Calculated properties

According to HSE06, CaMnTeSO8 in P3m1, trigonal has a computed band gap of 3.27 eV.
At the HSE06 level, MoWCoNi2Si4 in C2, monoclinic (at a pressure of 8 GPa) shows a computed band gap of 0.00 eV.
At the HISS level, Ti2Cu3 in I4/mmm, tetragonal (under +2.25% shear between [001] and [100]) shows a computed band gap of 0.00 eV.
According to r²SCAN+D3(BJ), MgGeN2 in R-3m, rhombohedral has a computed band gap of 3.13 eV. Experimentally, MgGeN2 (Pna21) has a band gap of 4.28 eV (film, optical transmittance).
At the HSE06+D3 level, C7H9NO2S in P1, triclinic (at a pressure of 3 GPa) shows a computed band gap of 4.87 eV.
According to PBE0, Y2ScInN4 in Cmmm, orthorhombic has a computed band gap of 2.58 eV.
According to HSE06, MgCd2Sn2S5 in R-3m, rhombohedral has a computed band gap of 0.83 eV.
According to WC, FePt6Ni in P4/mmm, tetragonal ((001) plane strained biaxially by -1%) has a computed band gap of 0.00 eV.
At the r²SCAN+SOC level, SrCa5Pt3Li3 in Cm, monoclinic (at a pressure of 1 GPa) shows a computed band gap of 0.00 eV.
At the MN12-SX level, Cu9In4 in P-43m (at 10 GPa) shows a computed band gap of 0.00 eV.
According to mBJ, LaY2Lu3O9 in Cm, monoclinic has a computed band gap of 4.93 eV.
At the r²SCAN level, InB3P3As in Cm, monoclinic (+1% (001) biaxial strain, out-of-plane dimension fixed) shows a computed band gap of 0.17 eV.
At the PBEsol+DMFT level, Li14MnCuO9 in P3 (+3% biaxial strain in the (0001) plane) shows a computed band gap of 0.00 eV.
According to r²SCAN+D3(BJ), C10H8N2S2 in P21/c, monoclinic (at a pressure of 2 GPa) has a computed band gap of 2.72 eV.
According to PBEsol, V5InC2 in Immm, orthorhombic (with the lattice vectors of V5AlC2) has a computed band gap of 0.00 eV.
At the N12 level, Hg2Cd2S2TeSe in Cm (Cm order) shows a computed band gap of 0.00 eV.
According to HSE06, SnTe in Pnma, orthorhombic (-0.5% [010] uniaxial strain) has a computed band gap of 0.52 eV. Experimentally, unstrained SnTe (NaCl type, Fm-3m) has a band gap of 0.18 eV (300 K).
At the v2-sregTM level, CoNiW2P4 in P-3m1, trigonal (at a pressure of 1.5 GPa) shows a computed band gap of 0.00 eV.
At the PBEsol+U level, Li2MnCl4 in I-4 (spins up-up-down) shows a computed band gap of 4.62 eV.
According to HSE06, NbMo7 in P4/mmm, tetragonal (at a pressure of 20 GPa) has a computed band gap of 0.00 eV.
According to rSCAN, Y4TiP5 in I4/m, tetragonal has a computed band gap of 0.00 eV.
According to GW (G₀W₀@LDA), LiSr2CuO4 in P4/mmm, tetragonal has a computed band gap of 1.91 eV.
According to r²SCAN, TiNb4 in I4/m (at 6 GPa) has a computed band gap of 0.00 eV.
According to r²SCAN, Ca8Te3SeF8 in C2/m, monoclinic has a computed band gap of 2.26 eV.